First-principles data

When substitutional Al on the Si site in MnCo₂Si (space group P4/mmm) (substitution level 1/8) is calculated with r2SCAN, the unit-cell edge length a is 3.913 Å, the unit-cell edge length c is 2.872 Å, the average distance from the dopant site to its 14 nearest neighbors is 2.608 Å and the change in cell volume per atom is 0.378 %. When FeAlO4 (space group I41md) is calculated with r2SCAN (remark: not the ground state), the unit-cell edge length a is 6.180 Å and the unit-cell edge length c is 5.607 Å. We ran r²SCAN+D3(BJ) on substitutional Sb on the Se site (site 2 of 3) in HfPt₂S₃Se₃ (space group P3m1) (substitution level 1/12) and found that its unit-cell edge length a is 3.639 Å, its unit-cell edge length c is 16.32 Å, its average distance from the dopant site to its 3 nearest neighbors is 2.903 Å and its change in cell volume per atom is -0.896 %. We ran r2SCAN on HfTiInAl (space group P4mm) and found that its unit-cell edge length a is 2.973 Å and its unit-cell edge length c is 8.482 Å. When substitutional As on the In site in InTe-II (substitution level 1/27) is calculated with r2SCAN, the unit-cell edge length a is 6.228 Å, the average distance from the dopant site to its 6 nearest neighbors is 2.998 Å and the change in cell volume per atom is -0.450 %. We ran r2SCAN on Al₄N₂PSb (space group Amm2) and found that its unit-cell edge length a is 3.421 Å, its cell length b is 7.221 Å, its unit-cell edge length c is 10.45 Å, its theoretical density is 3.716 g/cm3, its average nearest-neighbor distance is 2.084 Å and its average distance from Al to its 2 nearest neighbors is 1.981 Å. When molybdite (MoO₃) is calculated with rVV10, the unit-cell edge length a is 14.10 Å, the cell length b is 3.716 Å and the unit-cell edge length c is 3.944 Å. In the lab, it shows a = 13.86, b = 3.697, c = 3.962 Å (diffraction, on the paper's own axes). We ran r²SCAN+D3(BJ) on substitutional As on the Se site (site 4 of 5) in HfPt₃Se₅Te₃ (space group P3m1) (substitution level 1/15) and found that its unit-cell edge length a is 3.824 Å, its unit-cell edge length c is 22.18 Å, its average distance from the dopant site to its 3 nearest neighbors is 2.498 Å and its change in cell volume per atom is -0.514 %. We ran r2SCAN on HgZn₂Se₂Te (space group P3m1) and found that its unit-cell edge length a is 4.229 Å and its unit-cell edge length c is 10.37 Å. When substitutional Hf on the Ta site in Ta₂V₂C₃ (space group P1̄) (substitution level 1/10) is calculated with r2SCAN, the unit-cell edge length a is 3.071 Å, the cell length b is 5.206 Å, the unit-cell edge length c is 5.399 Å, the average distance from the dopant site to its 5 nearest neighbors is 2.248 Å and the change in cell volume per atom is 0.625 %. We ran r²SCAN+D3(BJ) on Se substituting for Te in W3MoS7Te (space group P3m1) (1 in 4) and found that its unit-cell edge length a is 3.202 Å, its unit-cell edge length c is 25.21 Å, its average distance from the dopant site to its 3 nearest neighbors is 2.509 Å and its change in cell volume per atom is -0.541 %. We ran r2SCAN on substitutional Ag on the Cu site in CuTi₂Te₄ (space group I4₁/amd) (substitution level 1/4) and found that its unit-cell edge length a is 8.088 Å, its unit-cell edge length c is 11.44 Å, its average distance from the dopant site to its 4 nearest neighbors is 2.682 Å and its change in cell volume per atom is 2.047 %.